First-principles data

When orthorhombic Zr$_{3}$GeO$_{8}$ [Cmmm] is calculated with DFT (PBE), the electron effective mass is 0.70 m_e.
When rhombohedral CdPb$_{3}$SSe$_{3}$ [R3m] (-1% biaxial strain in the (0001) plane) is calculated with PET-OMAD-S (machine-learned potential), the volume is 25.9 Å³/atom.
We ran DFT-LDA on CuCl2 [R-3m] and found that its calculated band gap is 0.00 eV.
When trigonal Mo$_{2}$WNbSe$_{8}$ [P3m1] is calculated with DFT (PBEsol) (remark: doubtful: it includes the strain energy of another functional's geometry), the formation energy is -0.71 eV/atom.
We ran HSE06 hybrid DFT on tetragonal Sr$_{2}$H$_{2}$ClBr [P4mm] (+2.25% shear strain between [110] and [001]) and found that its calculated band gap is 4.97 eV.
When Fe2Co3Ni3 [R-3m] is calculated with PET-OMat-S (machine-learned potential), the elastic constant C11 is 304.9 GPa, the elastic constant C12 is 146.7 GPa, the elastic constant C13 is 86.27 GPa, the elastic constant C33 is 373.6 GPa and the elastic constant C44 is 20.14 GPa.
We ran LAK on rhombohedral ordered Sc$_{0.75}$Al$_{0.25}$N [R$\bar{3}$m] (-1% uniaxial strain along [11-20]) (remark: doubtful) and found that its electron effective mass is 0.34 m_e.
We ran SevenNet-0 (machine-learned potential) on trigonal Sn$_{3}$Cu$_{5}$Ni$_{4}$ [P3m1] and found that its lowest optical phonon at the zone centre (negative if imaginary) is -34.32 cm⁻¹.
We ran HSE06@PBE on tetragonal CdPbTe$_{2}$ [I4/mcm] and found that its calculated smallest direct gap is 0.804 eV.
Experiment gives Au (Fm-3m) a longitudinal speed of sound of 3.24 km/s (approximate), a transverse speed of sound of 1.2 km/s (approximate) and a Debye temperature of 170 K (fcc, 298 K). When fcc gold is calculated with PET-OMat-S (machine-learned potential), the longitudinal speed of sound in a polycrystal is 2.723 km/s, the transverse speed of sound in a polycrystal is 0.389 km/s and the elastic Debye temperature is 50.66 K.
We ran DFT (PBE) on rhombohedral In$_{3}$ScO$_{6}$ [R3] (+1.6% biaxial strain in the (0001) plane) and found that its electron effective mass is 0.26 m_e.
We ran DFT (PBEsol) on hexagonal In$_{2}$Ni$_{3}$Au [P$\bar{6}$m2] and found that its formation energy is -0.12 eV/atom.
When a 2D sheet of ZrSSe (+3% biaxial strain in its plane) is calculated with GFN1-xTB (tight binding), the lowest optical phonon at the zone centre (negative if imaginary) is 106.4 cm⁻¹.
In experiments on ZnS (P63mc), the C33 is 138 GPa (single crystal, ultrasonic), the C44 is 28.6 GPa and the Poisson's ratio is 0.31 (single crystal). In experiments on ZnS (F-43m), the transverse speed of sound is 2.78 km/s (from the shear modulus and density). In experiments on ZnS (phase not stated), the longitudinal speed of sound is 5.51 km/s and the Debye temperature is 336 K. We ran AM05 on wurtzite zinc(II) sulfide [P6$_{3}$mc] and found that its elastic constant C33 is 147.4 GPa, its elastic constant C44 is 29.10 GPa, its Poisson's ratio (Hill average) is 0.302, its longitudinal speed of sound in a polycrystal is 5.411 km/s, its transverse speed of sound in a polycrystal is 2.880 km/s and its elastic Debye temperature is 356.5 K.
We ran DFT (PBE) on Tb2FeIr5B2 [No. 127] and found that its formation energy is -0.59 eV/atom.
We ran DFT (PBE) on cubic Ti$_{2}$PbSrO$_{6}$ [Fm$\bar{3}$m] (remark: without LO-TO splitting) and found that its highest zone-center phonon is 786 cm-1.